DFT results

With PET-MAD-S 1.6 (machine-learned potential), we obtain for Sn3C5Si4 (space group P3m1, #156) (remark: without LO-TO splitting) a highest Γ-point phonon frequency of 1491 cm^-1.
Calculations on TaAl (space group P4/mmm, #123) with DFT-PBE yield a cell volume per atom of 16.8 Å³/atom.
Calculations on cupric oxide (CuO) (space group P4_2/mmc, #131) with DFT-PBE (remark: without LO-TO splitting) yield a highest Γ-point phonon frequency of 522 cm^-1. Experimentally, CuO (monoclinic (tenorite), C2/c) has a highest zone-centre phonon of 625 cm⁻¹ (powder, 300 K, Raman spectroscopy).
Calculations on PbCd3Se2Te2 (space group R3m, #160) with DFT-r2SCAN (remark: doubtful: it includes the strain energy of another functional's geometry) yield a ΔH_f of -0.52 eV per atom.